First-principles data

r2SCAN meta-GGA gives ordered AgGe0.5Si0.5Te2 (Fmm2) an average volume per atom of 30.7 A^3/atom. PET-OMat-S (machine-learned potential) gives TaRuCoZn (F-43m) an average volume per atom of 13.9 A^3/atom. DFT-LDA gives Al4N3P (P3m1) an average volume per atom of 12.2 A^3/atom. PET-OMAD-S (machine-learned potential) predicts that InTaO4 (I41md) has an average volume per atom of 12.3 A^3/atom. As measured, InTaO4 (P2/c) has a volume of 11.98 Å³/atom (diffraction). GGA-PBEsol gives Ag1 Cl4 Li3 (I-42m) an average volume per atom of 21.3 A^3/atom. optB88-vdW gives C1 Sb1 Ti6 (R-3) an average volume per atom of 16.3 A^3/atom. r2SCAN+D3(BJ)-ATM gives Al1 Ca1 Ga1 S2 Se2 (P21) (ε_biax = -0.8% in the (010) plane) an average volume per atom of 23.9 A^3/atom. DFT-LDA gives C1 Ge2 Sn1 (R3m) (under an applied pressure of 6 GPa) an average volume per atom of 17.4 A^3/atom. optPBE-vdW gives Cs2 H4 Pd1 (P42/mnm) (+2.4% [001] uniaxial strain) an average volume per atom of 24.9 A^3/atom. HSE06 hybrid DFT gives Hg2 Mg1 S6 Zn3 (P3m1) (under an applied pressure of 0.5 GPa) an average volume per atom of 22.2 A^3/atom. HISS gives Al2 Co3 V1 (P4/mmm) (+1.2% [001] uniaxial strain) (remark: doubtful) an average volume per atom of 12.3 A^3/atom. r2SCAN meta-GGA predicts that Ir6 Ti1 W1 (P4/mmm) has an average volume per atom of 14.4 A^3/atom. r2SCAN meta-GGA predicts that ordered In0.5Al0.5N (P3m1) (-1.5% [0001] uniaxial strain) has an average volume per atom of 12.9 A^3/atom. r2SCAN meta-GGA predicts that Al1 Ir1 Zn2 (I-4m2) has an average volume per atom of 13.7 A^3/atom. optPBE-vdW gives Be1 Ge2 Mg1 P4 (I-4) an average volume per atom of 20.3 A^3/atom. GGA-PBEsol predicts that Ni1 O2 Pd1 (R-3m) (ε_biax = +1% in the (0001) plane) has an average volume per atom of 10.6 A^3/atom. r2SCAN meta-GGA gives Ga1 La3 Mg2 (Cmmm) an average volume per atom of 29.8 A^3/atom. GGA-PBEsol predicts that As1 Ga4 N3 (P3m1) (ε_biax = +1.5% in the (10-10) plane) has an average volume per atom of 14.0 A^3/atom. HSE06 hybrid DFT gives cubic Mn2RuSn (F-43m) an average volume per atom of 16.0 A^3/atom. GGA-PBEsol predicts that W3Si2Ge4 (C2) has an average volume per atom of 14.4 A^3/atom. HSE06 hybrid DFT predicts that Li2Ga2SeTe3 (C2) has an average volume per atom of 28.2 A^3/atom. GGA-PBEsol gives Nb4 Pt1 (C2/m) an average volume per atom of 16.8 A^3/atom. GGA-PBEsol predicts that ordered In0.5Al0.5P0.25As0.75 (P-4m2) (ε_biax = +2% in the (110) plane) has an average volume per atom of 25.2 A^3/atom. SOGGA predicts that In2GaAl3P6 (P3m1) has an average volume per atom of 21.8 A^3/atom. PET-OMat-S (machine-learned potential) gives Al2 O6 W1 (P-31m) (ε_biax = -1.2% in the (0001) plane) an average volume per atom of 9.5 A^3/atom. HSE06 hybrid DFT predicts that Ge1 Mg2 O4 (Imma) has an average volume per atom of 10.3 A^3/atom. Experimentally, Ge1 Mg2 O4 (Fd-3m) has a volume of 10.01 Å³/atom (diffraction). SevenNet-0 (machine-learned potential) gives Au1 Cu1 I4 Rb1 Tl1 (C2) an average volume per atom of 44.0 A^3/atom. TM gives AlB2-type ZrB2 an average volume per atom of 10.1 A^3/atom. Measurements on it find a volume of 10.18 Å³/atom (diffraction). HISS+SOC gives C1 Si1 Sn1 (Cm) an average volume per atom of 16.3 A^3/atom. HSE06 hybrid DFT gives Mo1 Ni1 O3 (R-3) (ε_biax = -2% in the (0001) plane) an average volume per atom of 9.9 A^3/atom. DFT-LDA predicts that Ta4Cu2Ni (Cmmm) has an average volume per atom of 14.4 A^3/atom. r2SCAN meta-GGA gives Cd1 Ir3 Sr6 Zn2 (Cm) an average volume per atom of 33.8 A^3/atom.